DFT results

Q: What does DFT-LDA give for monoclinic FeRuTe₄ (P2/m, monoclinic) (uniaxial strain ε = +2% along [010])?
A: The lowest optical phonon frequency at Γ (imaginary shown as negative) is 109.8 cm^-1.

Q: What does PET-OMat-S (machine-learned potential) give for tetragonal MnCuTlN₂ (P4̄m2, tetragonal)?
A: The lowest optical phonon frequency at Γ (imaginary shown as negative) is -35.68 cm^-1.

Q: What does PET-OMat-S (machine-learned potential) give for HfPd2NiSi4 (Pm)?
A: The lowest optical phonon frequency at Γ (imaginary shown as negative) is 80.09 cm^-1.

Task: estimate the DFT (PBEsol) result for trigonal AgRbI₂ (P3̄m1, trigonal).
Answer: lowest optical phonon frequency at Γ (imaginary shown as negative) 48.32 cm^-1

Task: estimate the GFN1-xTB (tight binding) result for rhombohedral ZnPb₆Te₇ (R3̄m, rhombohedral).
Answer: lowest optical phonon frequency at Γ (imaginary shown as negative) 32.58 cm^-1

Q: What does SevenNet-0 (machine-learned potential) give for hexagonal GaZnLa (P6̄m2, hexagonal)?
A: The lowest optical phonon frequency at Γ (imaginary shown as negative) is 28.47 cm^-1.

Task: estimate the PET-OMat-S (machine-learned potential) result for tetragonal CoTiVSi₂ (I4̄m2, tetragonal).
Answer: lowest optical phonon frequency at Γ (imaginary shown as negative) -80.73 cm^-1

Task: estimate the DFT (PBEsol) result for trigonal AlGaN₂ (P3m1, trigonal) (under biaxial strain of +1% in the (112̄0) plane).
Answer: lowest optical phonon frequency at Γ (imaginary shown as negative) 180.3 cm^-1, direction-averaged optical dielectric constant 5.180 and long-wavelength refractive index n∞ averaged over polarisation directions 2.276
Experimentally, Al0.5Ga0.5N (alloy, P63mc) has an electronic permittivity of 4.4 (film, in the basal plane, infrared ellipsometry).

Task: estimate the PET-OMAD-S+D3(BJ) (machine-learned potential) result for orthorhombic Sn₂Cs₂Cl₃I₃ (Pmmm, orthorhombic).
Answer: lowest optical phonon frequency at Γ (imaginary shown as negative) -96.18 cm^-1

Task: estimate the PBE+D3(BJ) result for orthorhombic W₂S₃Te (Pmc2₁, orthorhombic) (uniaxial strain ε = -2.4% along [100]).
Answer: lowest optical phonon frequency at Γ (imaginary shown as negative) 28.00 cm^-1, direction-averaged optical dielectric constant 13.05 and long-wavelength refractive index n∞ averaged over polarisation directions 3.613

Task: estimate the DFT (PBE) result for an isolated sheet of vanadium dioxide.
Answer: lowest optical phonon frequency at Γ (imaginary shown as negative) 279.7 cm^-1

Q: What does PBE+D3(BJ) give for trigonal GaIn₃Se₂S₂ (P3m1, trigonal)?
A: The lowest optical phonon frequency at Γ (imaginary shown as negative) is 20.16 cm^-1.

Q: What does DFT (PBEsol) give for an isolated sheet of iridium oxide (biaxially strained in plane by +2%)?
A: The lowest optical phonon frequency at Γ (imaginary shown as negative) is 392.6 cm^-1.

Q: What does rVV10 give for B2NP (C2/m)?
A: The lowest optical phonon frequency at Γ (imaginary shown as negative) is 39.18 cm^-1.

Q: What does MACE-MPA-0 (machine-learned potential) give for tetragonal Ir₈Nb₃Ti (P4̄m2, tetragonal)?
A: The lowest optical phonon frequency at Γ (imaginary shown as negative) is -82.46 cm^-1.

Q: What does MACE-MPA-0+D3(BJ) (machine-learned potential) give for Ta3SbS10 (Pm) (remark: doubtful: it relaxed to a cell whose proportions differ from the given one's by over 8%)?
A: The lowest optical phonon frequency at Γ (imaginary shown as negative) is -68.03 cm^-1.

Q: What does PET-OMat-S (machine-learned potential) give for rhombohedral PdFe₃Na₃O₈ (R3̄m, rhombohedral) (remark: not the ground state)?
A: The lowest optical phonon frequency at Γ (imaginary shown as negative) is 114.5 cm^-1.

Q: What does MACE-MPA-0 (machine-learned potential) give for monoclinic PdNiSi₂ (P2₁/m, monoclinic)?
A: The lowest optical phonon frequency at Γ (imaginary shown as negative) is 105.9 cm^-1.

Task: estimate the DFT (r2SCAN) result for orthorhombic Al₄P₃As (Amm2, orthorhombic) (uniaxial strain ε = -1.2% along [010]).
Answer: lowest optical phonon frequency at Γ (imaginary shown as negative) 90.99 cm^-1, direction-averaged optical dielectric constant 7.529 and long-wavelength refractive index n∞ averaged over polarisation directions 2.744

Task: estimate the PET-MAD-S 1.6 (machine-learned potential) result for BiSc2Ga3N6 (P3m1).
Answer: lowest optical phonon frequency at Γ (imaginary shown as negative) -77.02 cm^-1

Task: estimate the PET-OMAD-S (machine-learned potential) result for ZrTa2C3 (P-3m1) (+1.6% uniaxial strain along [0001]).
Answer: lowest optical phonon frequency at Γ (imaginary shown as negative) 103.8 cm^-1

Q: What does SevenNet-l3i5 (machine-learned potential) give for rhombohedral TiLa₂PbO₆ (R3̄, rhombohedral)?
A: The lowest optical phonon frequency at Γ (imaginary shown as negative) is 62.60 cm^-1.

Q: What does DFT-LDA give for orthorhombic PZT 50/50 (Pmm2, orthorhombic)?
A: The lowest optical phonon frequency at Γ (imaginary shown as negative) is 13.03 cm^-1.

Task: estimate the DFT (PBEsol) result for beta-antimony tetroxide (C2/c, monoclinic) (uniaxial strain ε = +1.5% along [100]).
Answer: lowest optical phonon frequency at Γ (imaginary shown as negative) 79.57 cm^-1